Simulation summary

formula	space group	system	method	remark	result	experimental value
Lu5CuSe6S2	R3m	-	r2SCAN	-	average volume per atom 25.9 Å³/atom	-
In2CaF4	I4/mmm	-	M05-2X	-	lowest photon energy hν with α ≥ 10 μm⁻¹ 4.905 eV; reflectivity R(λ = 589 nm) 12.20 %; real refractive index (589 nm) 2.074; extinction coefficient k at 589 nm 0.000; real refractive index (193 nm) 1.589; extinction coefficient k at 193 nm 1.115	-
WTaMoCo5	Cm	same cell size and shape as WTaMoRu5	r2SCAN	doubtful	electronic density of states near the Fermi level (within about 0.2 eV) 0.609 states/eV per atom; spin polarization near E_F 32.98 %; maximum spin magnetic moment on a single atom 2.037 Bohr magnetons	-
orthorhombic zinc germanium nitride	-	-	PBEsol	-	directionally averaged hole effective mass (harmonic mean) 0.496 m_0	-
BaIn2SnO6	R-3	same cell size and shape as SrIn2SnO6	LDA	doubtful	directionally averaged hole effective mass (harmonic mean) 1.947 m_0	-
WSn3S2Se6	P3m1	-	LDA	-	electronic density of states near the Fermi level (within about 0.4 eV) 0.306 states/eV per atom	-
Cu2Sb2O2SSe	P4mm	-	MACE-MPA-0+D3(BJ) (machine-learned potential)	-	average volume per atom 15.4 Å³/atom	-
W2Mo2STe7	P3m1	-	LDA	doubtful: the gap is so narrow that the bands may be crossed or inverted	calculated band-gap energy 0.07 eV	-
Ga8N3Sb5	P3m1	-	PET-OMAD-S (machine-learned potential)	-	single-crystal elastic constant C11 60.86 GPa; single-crystal elastic constant C12 72.44 GPa; single-crystal elastic constant C13 49.10 GPa; single-crystal elastic constant C33 110.0 GPa; single-crystal elastic constant C44 20.40 GPa	-
AgSn2Sb	R-3m	biaxial ε_∥ = -1.5%, (0001) plane	MACE-MPA-0 (machine-learned potential)	-	energy relative to the unstrained structure 0.870 meV/atom; avg. in-plane stress (+ = tension) -0.331 GPa	-
Ga2Al6N6AsP	Cm	+3% uniaxial strain along [100], other dimensions held	MACE-MPA-0 (machine-learned potential)	-	energy relative to the unstrained structure 8.399 meV/atom; σ (uniaxial, tension positive) 6.666 GPa	-
ZrCoSi3	Cmmm	-	r2SCAN	-	crystallographic density D_x 5.242 g/cm³; mean NN distance 2.311 Å; cell length a 3.835 Å; b 20.44 Å; c lattice constant 3.788 Å; average of the 5 shortest interatomic distances from the Co site 2.194 Å	-
B1 indium phosphide	-	uniaxial strain ∥ [110]: +2.4%	LDA	-	average volume per atom 20.4 Å³/atom	unstrained InP (F-43m): volume 25.03 Å³/atom (diffraction)
ZrIrAs	P42/mmc	-	optB88-vdW	-	calculated band-gap energy 0.00 eV	-
Y2FePt3Si4	P-4m2	-	PBEsol	-	average volume per atom 16.3 Å³/atom	-
Pt2AuSn4	R-3m	biaxial ε_∥ = +2%, (0001) plane	r2SCAN-L	-	electronic density of states near the Fermi level (within about 0.2 eV) 0.342 states/eV per atom	-
FePt4Co4	I4/mmm	-	PET-OMat-S (machine-learned potential)	-	single-crystal elastic constant C44 126.6 GPa; Poisson's ratio (Hill) 0.216; longitudinal sound velocity v_l (polycrystalline) 4.009 km s⁻¹; isotropic aggregate V_S 2.414 km s⁻¹; θ_D^el 336.2 K	-
ikunolite (Bi4S3)	-	-	PBEsol	-	crystallographic density D_x 8.082 g/cm³; mean NN distance 2.869 Å; cell length a 4.155 Å; c lattice constant 38.42 Å; mean distance between the S site and its first-shell neighbors 2.865 Å	density 7.97 g/cm³ (ikunolite), a = 4.15, c = 39.19 Å (ikunolite)
Ge4SiC	P3m1	(0001) plane strained biaxially by -3%, remaining dimensions unchanged	r2SCAN	-	electronic density of states near the Fermi level (within about 0.2 eV) 0.136 states/eV per atom; energy relative to the unstrained structure 23.69 meV/atom; avg. in-plane stress (+ = tension) -6.878 GPa	-
BeFeSi	I4mm	on the lattice of BeOsSi	LDA	-	calculated band-gap energy 0.00 eV	-
SnMoSSe3	Pm	-	r2SCAN+rVV10	-	average volume per atom 23.4 Å³/atom	-
bismuth trifluoride	Cmcm	-	r2SCAN+rVV10	-	lowest photon energy hν with α ≥ 10 μm⁻¹ 5.901 eV; reflectivity R(λ = 589 nm) 9.000 %; real refractive index (589 nm) 1.857; extinction coefficient k at 589 nm 0.000; real refractive index (193 nm) 3.017; extinction coefficient k at 193 nm 1.110	BiF3 (cubic, Fm-3m): refractive index 1.74 (at 589 nm)
Rh2SiAs	Pmc21	-	HSE06	-	calculated band-gap energy 0.00 eV	-
Co6Ag2FeNi	Amm2	-	EAM (force field)	-	arithmetic mean of the Voigt and Reuss shear moduli 44.85 GPa; VRH-averaged elastic modulus E 122.4 GPa; Poisson's ratio (Hill) 0.364; longitudinal sound velocity v_l (polycrystalline) 4.806 km s⁻¹; isotropic aggregate V_S 2.220 km s⁻¹; θ_D^el 321.0 K	-